* AuCu3-type LaBi3: GGA-PBE (remark: doubtful) mean Fermi speed 7.847 10⁵ m/s
* Mn5Tl3O14 (space group P31m): PBE+U lattice constant a 8.655 Å, c-axis lattice parameter 5.179 Å
* CaMg4Sc (space group R3m): GGA-PBEsol volumetric mass density 2.012 g/cm^3, average nearest-neighbour interatomic distance 3.143 Å, lattice constant a 5.967 Å, c-axis lattice parameter 14.63 Å, ⟨d⟩ from the Sc site to its 16 NNs 3.537 Å
* delafossite AgInO2 (space group R-3m): LAK atomic volume 15 Å³ per atom [experiment: volume 14.63 Å³/atom (diffraction)]
* Zr3Sn3N8 (space group R3): BLYP electron effective mass m* 0.30 mₑ
* GaAl7P8 (space group Pm): LAK calculated minimum direct band gap 2.565 eV
* HfPtNi2Si4 (space group Pm): PET-OMat-S (machine-learned potential) Voigt–Reuss–Hill shear modulus 42.08 GPa, Hill Young's modulus EH 115.4 GPa, Hill-averaged Poisson ratio 0.372, longitudinal wave velocity of the polycrystalline aggregate 4.923 km/s, isotropic aggregate VS 2.224 km/s, Debye temperature (elastic) 304.6 K
* CdZnGa4O8 (space group C2/m): GGA-PBE enthalpy of formation -1.6 eV atom⁻¹
* cubic barium zirconate, +1.5% biaxial strain in the (001) plane: LDA (remark: without LO-TO splitting) highest phonon wavenumber at q = 0 (without LO–TO splitting) 533 1/cm [experiment: unstrained BaZrO3 (cubic perovskite, Pm-3m): highest zone-centre phonon 516 cm⁻¹ (single crystal, infrared reflectivity with Kramers-Kronig analysis)]
* Ga2AlSb3 (space group Imm2): GGA-PBE lattice constant a 4.413 Å, lattice parameter b 13.20 Å, c-axis lattice parameter 6.199 Å, volumetric mass density 4.892 g/cm^3, average nearest-neighbour interatomic distance 2.690 Å, minimum distance from Al to its nearest neighbors 2.695 Å
* GeZrO4 (space group P-4m2): HSE06@PBE calculated band gap 2.3 eV
* Sr2ZrSnO6 (space group I4/m): r²SCAN lattice constant a 5.742 Å, c-axis lattice parameter 8.277 Å, volumetric mass density 5.855 g/cm^3, average nearest-neighbour interatomic distance 2.174 Å, minimum distance from Zr to its nearest neighbors 2.081 Å, distance from Zr to its farthest first-shell neighbor 2.086 Å